DFT results

HSEsol predicts that α-GeTe (R3m) has a calculated band gap of 0.6 eV. In the lab, it shows a band gap of 0.6 eV (distorted rock salt). DFT-PBEsol predicts that ordered W1.5Mo0.5Ru (No. 38) (8 GPa) has a calculated band gap of 0.0 eV. DFT-PBE gives anatase TiO2 (I41/amd) (+1% biaxial strain in the (001) plane) a calculated band gap of 2.0 eV. Experiment gives unstrained TiO2 (anatase, I41/amd) a band gap of 3.2 eV (bulk value). r2SCAN+D4 gives Cu3Te2 (No. 99) a calculated band gap of 0.0 eV. DFT-PBE gives HfV3Si8 (Amm2) (+1.5% uniaxial strain along [001]) a calculated band gap of 0.0 eV. PBE0@PBE predicts that orthorhombic zinc tin nitride (No. 33) has a calculated band gap of 1.7 eV. DFT (LDA) predicts that Cd6S2SeTe3 (Cm) (-1% biaxial strain in the (001) plane) has a calculated band gap of 0.4 eV. DFT-PBE gives double perovskite strontium magnesium molybdate (No. 87) (uniaxial strain ∥ [100]: +1.2%) a calculated band gap of 2.3 eV. As measured, unstrained Sr2MgMoO6 (I4/m) has a band gap of 2.7 eV (powder, diffuse reflectance). PW91 predicts that Ba3Zr2HfO9 (P-3m1) has a calculated band gap of 3.2 eV. HSE06@PBE predicts that a nanosheet of Bi3Sb3SeS2Te6 has a calculated band gap of 1.3 eV. HSE06@PBE gives ordered Na0.75Rb0.25F (No. 65) (Imma-type order, 42% pairs of dissimilar atoms) a calculated band gap of 7.5 eV. DFT (LDA) predicts that ordered MgSe0.25Te0.75 (No. 6) has a calculated band gap of 1.9 eV.